DFT results

Neutral antisite aluminum on the iron sublattice (AlFe) in AlGaFe (I4mm, #107) (27-atom simulation cell) was studied in AM05, where its largest single-site spin moment (m<sub>max</sub>) equals 0.276 μ_B. Within r²SCAN+D3(BJ)-ATM, Y2CdZnAs2O2 (P-4m2) is found to have a V/N of 17.9 Å^3/atom. Within r²SCAN+rVV10, α-WNbLiO<sub>6</sub> (100) (t<sub>film</sub> = 9.4 Å) is found to have a computed lowest direct bandgap of 3.361 eV. A sheet of AuI (C2/m) (1 layer) was studied in PBEsol+D3(BJ), where its valence band maximum below the vacuum level equals 4.63 eV. Within hybrid DFT (HSE06), Cu<sub>3</sub>Ca<sub>2</sub>O<sub>5</sub> (100) (Cmmm, #65) (t<sub>film</sub> = 3.8 Å) is found to have a computed E<sub>g</sub> of 0.00 eV. Within BEEF-vdW, the (110) surface of In2BiO5 (C2/c) (10.0 Å film) (remark: doubtful: the cells may differ in a second way, such as a distortion that only some of them made, so their differences needn't come from the stated change) is found to have a valence band maximum below the vacuum level of 6.94 eV. Within r²SCAN+D3(BJ), a sheet of ZrSe2 (P-6m2) (3 layers) (remark: doubtful) is found to have a valence band maximum below the vacuum level of 5.88 eV. Experimentally, ZrSe2 (P-3m1) has an ionisation energy of 6.12 eV (single crystal, (001) face, photoemission). Within DFT (r2SCAN), AlGa<sub>2</sub>InP<sub>3</sub>N (Cm, #8) is found to have a density of 4.279 g cm⁻³, an average nearest-neighbor distance of 2.166 angstrom, a length of lattice vector a of 7.549 angstrom, a unit cell dimension b of 7.489 angstrom, a unit cell dimension c of 5.328 angstrom and a conventional unit cell angle β of 90.55 deg. RhPS (P2<sub>1</sub>3, #198) was studied in DFT-PBEsol, where its median energy of optical transitions equals 3.462 eV. Phosphorus-site germanium (GeP) (next to 6 Nb) in Nb<sub>5</sub>Ta<sub>3</sub>As<sub>3</sub>P<sub>5</sub> (P1, #1) (1 of 10 replaced) was studied in DFT (r2SCAN), where its N(E) within ~0.4 eV of E<sub>F</sub> equals 0.284 states/eV per atom. Fe substituting for Ti in L12 TiPd3 (Pm-3m) (1 in 8) was studied in DFT-PBEsol (remark: doubtful), where its N(E) within ~0.4 eV of E<sub>F</sub> equals 0.424 states/eV per atom. A two-dimensional structure of TeAsCl was studied in DFT-PBEsol (remark: doubtful), where its valence band maximum below the vacuum level equals 6.87 eV.